TiO2 [Pnma, No. 62], (001) slab, 13.5 Å film by WC → ionization potential 6.43 eV; vs expt.: TiO2 (P42/mnm): ionisation energy = 7.36 eV (single crystal, (001) face, photoelectron spectroscopy)
wurtzite ZnSe [P63mc, No. 186], (11-20) slab, 11.9 Å film by DFT-PBEsol → ionization potential 5.75 eV; vs expt.: ZnSe (F-43m): ionisation energy = 6.7 eV (sum of band gap and electron affinity)